According to r2SCAN, Er₆Pd₂Al (Immm) has a V/N of 25.1 Å³ per atom.
At the r2SCAN level, SrPtGa (P2₁3) shows a V/N of 25.1 Å³ per atom.
According to r2SCAN, Mn₅Ge₃ (P6₃/mcm) has a V/N of 14.0 Å³ per atom.
According to r2SCAN, Cd₂Sn₂Sb₃N (C2) has a V/N of 28.8 Å³ per atom.
At the r2SCAN level, CdBeS₂ (I-42d) shows a V/N of 19.0 Å³ per atom.
At the r2SCAN level, orthorhombic ZnSiN2 (Pna21) shows a V/N of 10.3 Å³ per atom.
According to r2SCAN, Y₃NbO₇ (C222₁) has a V/N of 13.3 Å³ per atom.
According to r2SCAN, Hf₂ZnN (P6₃/mmc) has a V/N of 15.5 Å³ per atom.
At the r²SCAN+rVV10 level, chalcopyrite cadmium tin phosphide shows a V/N of 25.2 Å³ per atom.
At the r2SCAN level, Zr₃C₂Sb (P6₃/mmc) shows a V/N of 16.3 Å³ per atom.
According to r²SCAN+rVV10, barium copper sulfur fluoride (P4/nmm) has a V/N of 18.7 Å³ per atom.
Experiment gives La2O2Se (P-3m1) a volume of 20.44 Å³/atom (diffraction). According to r²SCAN+rVV10, La2O2Se (P-3m1) has a V/N of 20.6 Å³ per atom.
According to r2SCAN, Co₄Rh₄Si (I4/mmm) has a V/N of 12.6 Å³ per atom.
According to r2SCAN, FeSi-type ZrSb has a V/N of 22.8 Å³ per atom.
Measurements on BaNi2Si2 (Cmcm) find a volume of 19.70 Å³/atom (diffraction). According to r2SCAN, BaNi₂Si₂ (Cmcm) has a V/N of 19.7 Å³ per atom.
At the r2SCAN level, CaHfSi2O7 (C2) shows a V/N of 12.3 Å³ per atom.